DFT results

Crystal & Space group & Method & Remark & Formation enthalpy [eV per atom] & experiment \\
\hline
LuGeS & P4/nmm & PBEsol & - & -1.4 & - \\
ordered K0.5Na0.5F & R-3m, no. 166 & r2SCAN & - & -2.6 & - \\
AuIn2 & P4/nmm, no. 129 & HSE06 & doubtful: it includes the strain energy of another functional's geometry & -0.1 & AuIn2 (Fm-3m): formation enthalpy -18 kcal/mol (298.15 K) \\
Mg2ZnO3 & P-6m2 & PBEsol & - & -2.3 & - \\
TiNi2Ga & P4/mmm & HSE06 & doubtful: it includes the strain energy of another functional's geometry & -0.4 & TiNi2Ga (Fm-3m): formation enthalpy -170 kJ/mol (298 K, direct reaction calorimetry) \\
Sc4ZrC4 & I4/m & r2SCAN & - & -0.6 & - \\
ScGa4AlP6 & P3m1, no. 156 & PBEsol & - & -0.5 & - \\
KNaTiWN4 & I-4, no. 82 & PBEsol & - & -0.8 & - \\
NiAlPSe & R3m, no. 160 & TPSS & doubtful: it includes the strain energy of another functional's geometry & -0.3 & - \\
CV2 & P-3m1 & LDA & doubtful: it includes the strain energy of another functional's geometry & -0.5 & CV2 (phase not stated): formation enthalpy -147.5 kJ/mol (298 K) \\
LiAlSe2 & I-42d, no. 122 & r2SCAN+D3(BJ)-ATM & - & -1.3 & - \\
Ti2RuRh & Fm-3m, no. 225 & r2SCAN & - & -0.8 & - \\
Ti2SiAsTe2 & P-4m2 & r2SCAN & doubtful: it includes the strain energy of another functional's geometry & -0.7 & - \\
Al8PAs5Sb2 & R3m & mBEEF & doubtful: it includes the strain energy of another functional's geometry & -0.5 & - \\
Mg3Rh3Ge & R-3m, no. 166 & PET-MAD-S 1.6 (machine-learned potential) & - & -0.6 & - \\
CaMg3C6 & Pm, no. 6 & PBEsol+D3(BJ) & doubtful: it includes the strain energy of another functional's geometry & 0.1 & - \\